DFT results

* Ba2NbPbO6 (P4/mmm): MACE-MPA-0 (machine-learned potential) (remark: without LO-TO splitting) maximum zone-center phonon frequency (no LO-TO splitting) 621 1/cm
* Co2Fe3V3 (P-4m2): PET-OMat-S (machine-learned potential) (remark: without LO-TO splitting) maximum zone-center phonon frequency (no LO-TO splitting) 291 1/cm
* B11 ZrAg (P4/nmm): r2SCAN (remark: without LO-TO splitting) maximum zone-center phonon frequency (no LO-TO splitting) 211 1/cm
* iridium dioxide (P4_2/mnm), +0.75% biaxial strain in the (001) plane: vdW-DF-C09 (remark: without LO-TO splitting) maximum zone-center phonon frequency (no LO-TO splitting) 748 1/cm [experimental value: unstrained IrO2 (rutile, P42/mnm): highest zone-centre phonon = 752 cm⁻¹ (Raman scattering)]
* AsBaO2Ta (P4/mmm): PBEsol (remark: without LO-TO splitting) maximum zone-center phonon frequency (no LO-TO splitting) 354 1/cm
* β-germanium(IV) nitride: PBEsol (remark: without LO-TO splitting) maximum zone-center phonon frequency (no LO-TO splitting) 890 1/cm [experimental value: Ge3N4 (Fd-3m): highest zone-centre phonon = 856 cm⁻¹ (powder, Raman spectroscopy)]
* Au2Pb (Fd-3m), +1.6% biaxial strain in the (001) plane: PET-OMAD-S (machine-learned potential) (remark: without LO-TO splitting) maximum zone-center phonon frequency (no LO-TO splitting) 175 1/cm
* LaC2 (I4/mmm), on the lattice of YC2: PET-OMAD-S (machine-learned potential) (remark: without LO-TO splitting) maximum zone-center phonon frequency (no LO-TO splitting) 1701 1/cm
* Al2Co2CuPt (P-4m2): EAM (force field) (remark: doubtful: it relaxed to a cell whose proportions differ from the given one's by over 8%; without LO-TO splitting) maximum zone-center phonon frequency (no LO-TO splitting) 366 1/cm
* tungsten disulphide, two-dimensional structure: Stillinger-Weber (force field) (remark: without LO-TO splitting) maximum zone-center phonon frequency (no LO-TO splitting) 486 1/cm
* hexagonal diamond silicon (P6_3/mmc), -1% uniaxial strain along [1-100]: LDA (remark: without LO-TO splitting) maximum zone-center phonon frequency (no LO-TO splitting) 518 1/cm [experimental value: unstrained Si (4-layer polytype, P63/mmc): highest zone-centre phonon = 516 cm⁻¹ (powder, Raman at room temperature)]
* As2HfMg (R-3m): PET-OMAD-S (machine-learned potential) (remark: without LO-TO splitting) maximum zone-center phonon frequency (no LO-TO splitting) 224 1/cm
* Co5CuSn6 (P-3m1): PET-OMat-S (machine-learned potential) (remark: without LO-TO splitting) maximum zone-center phonon frequency (no LO-TO splitting) 210 1/cm
* Ag2NbO6Ta (Fm-3m): SevenNet-l3i5 (machine-learned potential) (remark: without LO-TO splitting) maximum zone-center phonon frequency (no LO-TO splitting) 921 1/cm
* thallium antimony telluride (R-3m): PET-OMat-S (machine-learned potential) (remark: without LO-TO splitting) maximum zone-center phonon frequency (no LO-TO splitting) 130 1/cm
* orthorhombic GeS (Pnma), +1.2% biaxial strain in the (100) plane: rev-vdW-DF2 (remark: without LO-TO splitting) maximum zone-center phonon frequency (no LO-TO splitting) 317 1/cm